Calculated properties

When PtCu in P4/nmm is calculated with DFT (PBEsol), the wavenumber of the lowest-lying optical phonon at the Brillouin zone centre (negative if imaginary) is 92.25 1/cm.
We ran B1WC on α-SnS in Pnma (-3.6% biaxial strain in the (010) plane, other dimensions held) and found that its theoretical band gap Eg is 1.3 eV. In the lab, unstrained SnS (orthorhombic layered, Pnma) shows a band gap of 1.15 eV (80 K, optical absorption).
We ran r2SCAN meta-GGA on Ga3AlB3N7 in #160 and found that its wavenumber of the lowest-lying optical phonon at the Brillouin zone centre (negative if imaginary) is 84.37 1/cm.
We ran r2SCAN meta-GGA on Hf3TaAs in Pm-3m and found that its D_calc is 11.41 g/cc, its ⟨dNN⟩ is 2.634 Å, its lattice constant a is 4.866 Å and its average distance from the As site to its 6 nearest neighbors is 2.433 Å.
When Hf2GeN4 in #122 (uniaxial strain ∥ [001]: +1.2%) is calculated with r2SCAN meta-GGA, the average transverse strain is -0.277 %.
We ran DD-r2SCANH on CoIr3Sb4S4 in #146 and found that its theoretical band gap Eg is 1.5 eV.
When Sr2Ca2Mg2AsP3 in #8 (+2.25% [001]/[010] shear strain) is calculated with HSE06 hybrid DFT, the wavenumber of the lowest-lying optical phonon at the Brillouin zone centre (negative if imaginary) is 84.24 1/cm.
When RbNaAuBi in #40 is calculated with DFT (PBEsol) (remark: doubtful), the mean electronic dielectric constant ε∞ is 11.88 and the polarization-averaged long-wavelength refractive index is 3.446.
When TiP4 in C2/m is calculated with PBEsol+DMFT, the largest screened d-shell local moment in the paramagnetic phase is 0.367 μB, the max. d-shell μ_inst is 1.664 μB and the quasiparticle mass renormalization is 1.346.
We ran AFQMC on SrCaO4 in #5 and found that its E_coh per atom is 4.529 eV/atom.
We ran GFN1-xTB (tight binding) on Si5C in I-4m2 (+1.5% biaxial strain in the (001) plane) and found that its mean atomic volume is 18 Å^3/atom.
When CaPtBN in #129 is calculated with DFT (PBEsol), the heat of formation is -1.1 eV/atom.
When ZnCdSn2O6 in #146 is calculated with HSE06 hybrid DFT, the theoretical band gap Eg is 2.7 eV.
When Sc2Zn4AlGa3 in #21 (lattice fixed to that of Y2Zn4AlGa3) is calculated with DFT (PBEsol) (remark: without LO-TO splitting), the highest phonon wavenumber at q = 0 (without LO–TO splitting) is 301 1/cm.
We ran r2SCAN meta-GGA on Ca6MgCd3In2 in #107 and found that its D_calc is 4.048 g/cc, its ⟨dNN⟩ is 3.308 Å, its lattice constant a is 5.445 Å, its lattice parameter c is 23.01 Å and its average distance from In to its 8 nearest neighbors is 3.328 Å.
When Ga2PAs in #156 ((0001) in-plane biaxial strain of -1%) is calculated with GLLB-SC, the theoretical direct band gap is 1.800 eV. In experiments on GaP0.5As0.5 (alloy, F-43m), the smallest direct gap is 2.04 eV (polycrystal, 1e+17 carriers per cm³, 300 K, electroreflectance).